Simulation summary

* Bi8MgCa15I8 [Pc]: r²SCAN+rVV10 bulk modulus 29 GPa
* LiLa2CoO6 [R-3]: r²SCAN+U bulk modulus 130 GPa
* K3SbO4 [P2/c]: r2SCAN meta-GGA bulk modulus 56 GPa
* MoTe2O7 [P-1]: r²SCAN+rVV10 bulk modulus 46 GPa
* OsZnO4 [Cmmm]: r2SCAN meta-GGA bulk modulus 185 GPa
* BiAs3O9 [Cc]: r2SCAN meta-GGA bulk modulus 24 GPa
* In2C3N6 [P321]: r2SCAN meta-GGA bulk modulus 70 GPa
* Hf2Sb [I4/mmm]: r2SCAN meta-GGA bulk modulus 123 GPa
* InMg2AsTe2 [Cmc2_1]: r²SCAN+rVV10 bulk modulus 43 GPa
* Si3N4 [C2/m]: r2SCAN meta-GGA bulk modulus 155 GPa; vs experimental value: Si3N4 (P63/m): bulk modulus 270 GPa (equation of state)
* Ta2TiO6 [P4_2/mnm]: r2SCAN meta-GGA bulk modulus 211 GPa
* UO5Se [P2_1/m]: r²SCAN+D4 bulk modulus 32 GPa
* ZrTh3Na8Te12 [C2]: r2SCAN meta-GGA bulk modulus 27 GPa
* Ga15V47TiBC16 [Pm]: r2SCAN meta-GGA bulk modulus 198 GPa
* ScPb5KO12 [C2/m]: r2SCAN meta-GGA bulk modulus 70 GPa
* CuRuY2 [Fm-3m]: r2SCAN meta-GGA bulk modulus 98 GPa
* Pd2MnIn [Fm-3m]: r2SCAN meta-GGA bulk modulus 138 GPa
* Cu9O10 [P-1]: r²SCAN+U+rVV10 bulk modulus 136 GPa
* ZnCaLiSiC6 [P-3m1]: r2SCAN meta-GGA bulk modulus 103 GPa
* Bi3La2Ba2 [R-3m]: r²SCAN+rVV10 bulk modulus 21 GPa
* Be3Ac4O9 [R32]: r2SCAN meta-GGA bulk modulus 129 GPa
* NiCo2Nb2TiSi3 [P3m1]: r2SCAN meta-GGA bulk modulus 194 GPa
* CuRuTi2 [P4/mmm]: r2SCAN meta-GGA bulk modulus 183 GPa
* BeCl2 [R3m]: r²SCAN+rVV10 bulk modulus 30 GPa